Calculated properties

Within DFT-PBEsol, tetragonal CaZn2Ag2 (I4/mmm) is found to have a formation enthalpy of -0.20 eV atom⁻¹.

Within DFT-r2SCAN, wurtzite gallium(III) phosphide (P63mc) (under biaxial strain of +1% in the (11-20) plane) is found to have an atomic volume of 20.6 Å³ per atom. As measured, unstrained GaP (F-43m) has a volume of 20.24 Å³/atom (diffraction).

Within PET-MAD-S 1.6 (machine-learned potential), rhombohedral SrPbF4 (R-3m) is found to have an atomic volume of 16.8 Å³ per atom.

rhombohedral Pt2Cu3 (R-3m) (under biaxial strain of +1.2% in the (0001) plane) was studied in SevenNet-l3i5 (machine-learned potential), where its energy relative to the unstrained structure equals 4.192 meV/atom and its average in-plane normal stress (+ tensile, − compressive) equals 3.998 GPa.